Computed values

With rVV10, we obtain for HfTe2 [P6_3mc] a cell volume per atom of 32 Å³/atom. Calculations on ZrSn3S3Se5 [P3m1] with rVV10 yield a compression modulus of 35 GPa. Calculations on AsBrZn2 [I-42d] with TASK yield a calculated bandgap energy of 2.7 eV. With LDA, we obtain for Br2Cl4Rb2Ti [I4/mmm] (+2.4% isotropic strain within the (001) plane) a cell volume per atom of 26 Å³/atom. With HSE06, we obtain for Zn2Ge2P2SbAs [P1] a calculated E_g (direct) of 1.224 eV. Calculations on Cs2F4V [I4/mmm] with r2SCAN+D3(BJ) yield a largest atomic spin magnetic moment of 2.408 Bohr magnetons. Calculations on AlF6Sb [R-3] with r2SCAN yield a wavenumber of the lowest-lying optical phonon at the Brillouin zone centre (negative if imaginary) of 120.6 cm⁻¹. With r2SCAN, we obtain for 3R-AgGaO2 (ε_[11-20] = -1%, uniaxial) a strain energy of 0.837 meV per atom and a uniaxial normal stress (compression negative) of -2.264 GPa. Calculations on GaNb6Pt [Pm-3] (fixed Mo6PtGa cell) with r2SCAN yield a density of states within about 0.2 eV of the Fermi energy of 1.359 states/eV per atom. Calculations on ordered Ca2Sb0.5As0.5 [P4/mmm] with r2SCAN yield a cell volume per atom of 31 Å³/atom. Calculations on Sn6As5P [Cm] with r2SCAN+rVV10 (remark: doubtful: the gap is so narrow that the bands may be inverted) yield an electron effective mass m* of 0.08 mₑ. Calculations on AlAs3Ga4NP [Cm] with PBEsol+D3(BJ) (remark: doubtful: it includes the strain energy of another functional's geometry) yield a ΔH_mix relative to Ga5NPAs3 (Cm) and Al5NPAs3 (Cm) of 28.59 meV per atom. With r2SCAN, we obtain for LiTiRuSb [F-43m] a reciprocal of the direction-averaged inverse hole effective mass of 0.786 mₑ. With PBEsol, we obtain for AgBaGe3 [I4mm] a c-axis resistivity scaling figure of merit (ρ_0λ) of 82.81 10⁻¹⁶ Ω m². With LDA, we obtain for 2H-TaS2 [P63/mmc] (-1.5% uniaxial strain along [11-20]) a cell volume per atom of 18 Å³/atom. Measurements on unstrained TaS2 (P63/mmc) find a volume of 19.18 Å³/atom (diffraction). Calculations on GeSb2Sc2Te7 [P-3m1] (-1% isotropic strain within the (0001) plane) with SCAN+rVV10 yield a cell volume per atom of 30 Å³/atom.